DFT results

Mg2SiO4 [Pbam]; DFT-HSE06; volume 8.8 Å³ per atom; vs measured: Mg2SiO4 (Pnma): volume = 10.37 Å³/atom (295 K, diffraction)
ordered Hg0.8Cd0.2Te0.2Se0.8 [#119]; DFT-HSE06; volume 30.5 Å³ per atom
Bi2TiO5 [#62]; DFT-r2SCAN; volume 15.3 Å³ per atom
ScU4N5 [#139]; DFT-r2SCAN; volume 14.1 Å³ per atom
PdBi [#194]; DFT-r2SCAN; volume 22.7 Å³ per atom; vs measured: volume = 22.04 Å³/atom (diffraction)
TaPd5 [#65]; DFT-r2SCAN; volume 15.2 Å³ per atom
CoGa3 [#136]; DFT-r2SCAN; volume 15.3 Å³ per atom; vs measured: volume = 15.64 Å³/atom (diffraction)
Zr12CuC8 [#166]; DFT-r2SCAN; volume 15.7 Å³ per atom